Calculated properties

At the PET-OMat-S (machine-learned potential) level, Ti3PtSi4 (Pm) (+1% uniaxial strain along [001]) shows an average volume per atom of 15.0 Å³ per atom.
At the DFT (PBEsol) level, monoclinic PtNi3GeSi3 (Pm, No. 6) (+0.5% equibiaxial strain in (001)) shows a length of lattice vector a of 5.260 Å, a unit-cell edge length b of 3.469 Å, a unit-cell edge length c of 5.700 Å, a calculated density of 8.430 g/cm³, an avg. NN distance rNN of 2.308 Å and a distance from platinum to the closest atom in its first coordination shell of 2.371 Å.
According to GFN1-xTB (tight binding), tetragonal ordered Sn0.25Si0.25Ge0.5 (I-42d, No. 122) (-1% equibiaxial strain in (001)) has a minimum optical phonon frequency ω_min at the Γ point (imaginary modes negative) of 38.57 1/cm.
At the DFT (PBEsol) level, 24R-SiC shows an effective mass of electrons of 0.45 mₑ. In the lab, SiC (α, wurtzite, P63mc) shows an electron mass of 0.6 m_e.
At the DFT (PBE) level, tetragonal IrNi2Cu2 (I4/mmm, No. 139) shows a density of states within about 0.2 eV of the Fermi energy of 1.396 states/eV per atom, a spin polarisation near the Fermi level of -47.82 % and a maximum local spin moment of 0.505 Bohr magnetons.
At the revPBE level, trigonal ordered Hg0.5Cd0.5S0.75Se0.25 (P3m1, No. 156) shows a theoretical band gap Eg of 0.00 eV.
According to DFT (PBEsol), wurtzite InAs (P6_3mc, No. 186) (-1% equibiaxial strain in (11-20)) has a strain energy of 1.784 meV atom⁻¹ and an avg. in-plane stress (+ = tension) of -1.006 GPa.
At the DFT-LDA level, monoclinic CoNiGeSi (Pm, No. 6) (+1% equibiaxial strain in (001)) shows a longest Ni bond length in the first coordination shell of 2.807 Å and an εzz (z normal to the (001) plane) of -0.994 %.
According to LAK, rhombohedral Ni2Al5 (R-3m, No. 166) (+1.6% equibiaxial strain in (0001)) has a density of states within about 0.2 eV of the Fermi energy of 0.339 states/eV per atom.
At the DFT (PBE) level, Fe2NiB3 (Cmcm) shows a density of states within about 0.4 eV of the Fermi energy of 0.549 states/eV per atom, a spin polarisation near the Fermi level of -21.76 % and a maximum local spin moment of 0.749 Bohr magnetons.
At the Stillinger-Weber (force field) level, Si shows a GH of 47.91 GPa, a polycrystalline Young's modulus (Hill) of 124.2 GPa, an energy relative to the lonsdaleite phase of 0.000 meV atom⁻¹, a Poisson's ratio (Voigt–Reuss–Hill average) of 0.296, a Vickers hardness predicted by an empirical model of 7.234 GPa and a polycrystalline longitudinal elastic wave velocity vl of 8.425 km/s. When it is measured, the shear modulus is 68.9 GPa, the Young's modulus is 169 GPa (along cantilever length), the Poisson's ratio is 0.22 (diamond, single crystal), the microindentation hardness is 1150 kgf/mm² and the longitudinal speed of sound is 9.2 km/s.
At the r2SCAN meta-GGA level, monoclinic ordered CdS0.8Se0.2 (Cm, No. 8) shows a hole effective mass (harmonic mean over directions) of 0.350 mₑ.
At the DFT (PBEsol) level, cubic LaB6 (Pm-3m, No. 221) (at p = 10 GPa) shows an average volume per atom of 9.6 Å³ per atom. In the lab, LaB6 (Pm-3m) at ambient pressure shows a volume of 10.26 Å³/atom (diffraction).
At the DFT-LDA level, Ti3AlC2 (P63/mmc) (-1% biaxial strain in the (0001) plane) (remark: doubtful: the average over energy may be far from the value at the Fermi level itself, and can even change the other way) shows a density of states within about 0.4 eV of the Fermi energy of 0.337 states/eV per atom.
According to DFT (PBEsol), orthorhombic Pb3F5I (Cmc2_1, No. 36) (at p = 4.5 GPa) has a theoretical band gap Eg of 3.19 eV.
At the HSE03 level, trigonal YGe2SbTe5 (P3m1, No. 156) (using the ScGe2SbTe5 cell parameters) shows a theoretical band gap Eg of 0.64 eV.
According to PET-MAD-S 1.6 (machine-learned potential), trigonal ordered Ge0.625Si0.375 (P3m1, No. 156) has an average volume per atom of 21.8 Å³ per atom.
At the GFN1-xTB (tight binding) level, trigonal ZrSi5C6 (P3m1, No. 156) shows a minimum optical phonon frequency ω_min at the Γ point (imaginary modes negative) of 42.10 1/cm.
According to DFT (PBEsol), orthorhombic ordered Si1.5Ge0.5C (Pmm2, No. 25) (-0.8% equibiaxial strain in (010)) (remark: doubtful: the k-mesh, or the interpolation on it, may be too coarse) has a strain energy of 1.646 meV atom⁻¹ and an avg. in-plane stress (+ = tension) of -2.222 GPa.
According to PET-OMAD-S (machine-learned potential), B3 BeTe has an average volume per atom of 22.1 Å³ per atom.
At the DFT (PBEsol) level, orthorhombic Cd2NbC2 (Imm2, No. 44) shows a minimum optical phonon frequency ω_min at the Γ point (imaginary modes negative) of 60.53 1/cm.
At the PBE+D3(BJ) level, CdI2-type MgBr2 (+1% equibiaxial strain in (0001)) shows a static dielectric constant κ of 6.3.
According to DFT (PBE), Cu2NiIn (F-43m) has a calculated density of 8.957 g/cm³, an avg. NN distance rNN of 2.626 Å, a length of lattice vector a of 6.063 Å and an average of the 8 shortest interatomic distances from the In site of 2.626 Å.
At the optB88-vdW level, orthorhombic ordered W0.25Mo0.75Se2 (Pmm2, No. 25) shows a hole effective mass (harmonic mean over directions) of 0.968 mₑ.
At the rev-vdW-DF2 level, WMoO6 (Pmc21) (+1% biaxial strain in the (001) plane) shows an effective mass of electrons of 0.93 mₑ.
According to DFT (PBEsol), tetragonal Li4AgBr5 (I4/mmm, No. 139) has an effective mass of electrons of 0.38 mₑ.
At the DFT (PBEsol) level, orthorhombic TaNbO5 (Pmc2_1, No. 26) shows a length of lattice vector a of 3.558 Å, a unit-cell edge length b of 5.683 Å, a unit-cell edge length c of 11.97 Å, a calculated density of 4.854 g/cm³, an avg. NN distance rNN of 1.855 Å and a distance from tantalum to the closest atom in its first coordination shell of 1.815 Å.
At the GLLB-SC level, orthorhombic K2AuAs (Cmcm, No. 63) (-2% equibiaxial strain in (001)) shows an effective mass of electrons of 0.39 mₑ.
At the r2SCAN meta-GGA level, CuAu-ordered Ga2SbAs (P-4m2) (+1.5% biaxial strain in the (100) plane) shows a strain energy of 4.832 meV atom⁻¹ and an avg. in-plane stress (+ = tension) of 1.947 GPa.
At the DFT (PBE) level, hexagonal HfV6Al6 (P6/mmm, No. 191) shows a maximum local spin moment of 0.000 Bohr magnetons.
According to TPSS, perovskite-type Mn4C (Pm-3m) (-3% biaxial strain in the (111) plane) (remark: doubtful) has a magnetic moment of 0.05 μB per atom.
According to DFT (PBEsol), orthorhombic ordered Mg0.5Cd0.5F2 (Cmmm, No. 65) (+1.5% equibiaxial strain in (010)) has an average volume per atom of 13.4 Å³ per atom.